Calculated properties

palmierite-type Ba₃Nb₂O₈, (10-10) in-plane biaxial strain of -3% by DFT (LDA) => volume 16.0 Å³/atom [experimental value: unstrained Ba3Nb2O8 (R-3m): volume = 17.29 Å³/atom (diffraction)]
hexagonal SnPtS₂Se₂ (P-6m2, No. 187) by SCAN+rVV10 => volume 21.9 Å³/atom
rhombohedral ordered BaTe₀.₂₅Se₀.₇₅ (R-3m, No. 166) by optB88-vdW => volume 38.8 Å³/atom
trigonal RbMgTeI (P3m1, No. 156) by mBEEF => volume 41.0 Å³/atom
orthorhombic ordered MgS₀.₂Se₀.₈ (Immm, No. 71), +1.2% [010] uniaxial strain by PET-OMat-S (machine-learned potential) => volume 20.4 Å³/atom
hexagonal La₂PtPdP₂ (lanthanum platinum palladium phosphide) (P-6m2, No. 187), (0001) in-plane biaxial strain of -2% by DFT (LDA) => volume 19.8 Å³/atom
chalcopyrite MgGeAs₂ by DFT-r2SCAN => volume 24.6 Å³/atom
monoclinic La₃SbBiAs (C2/c, No. 15), P = 1 GPa by DFT-PBEsol => volume 31.8 Å³/atom
orthorhombic Be₂CdS₂Se (Cmc2₁, No. 36) by DFT-HSE06 => volume 18.2 Å³/atom
trigonal CsHgInBr₆ (cesium mercury indium bromide) (P312, No. 149) by DFT-r2SCAN => volume 40.2 Å³/atom
orthorhombic CuC₂N₃ (Cmcm, No. 63), (001) in-plane biaxial strain of +1% by HSE06+D3 => volume 14.8 Å³/atom
tetragonal intermetallic Pd₃Zn (I4/mmm, No. 139) by r²SCAN+SOC => volume 14.5 Å³/atom
cubic intermetallic AgSn₂ (Fm-3m, No. 225), (111) in-plane biaxial strain of +1.6% by vdW-DF => volume 28.5 Å³/atom
orthorhombic SrMgGe (strontium magnesium germanide) (Pnma, No. 62) by DFT-PBEsol => volume 25.1 Å³/atom
Y2CuAu (Fm-3m) by DFT-HSE06 => volume 22.4 Å³/atom
tetragonal ordered Zn₀.₅Hg₀.₅S (I-42d, No. 122) by DFT-HSE06 => volume 22.7 Å³/atom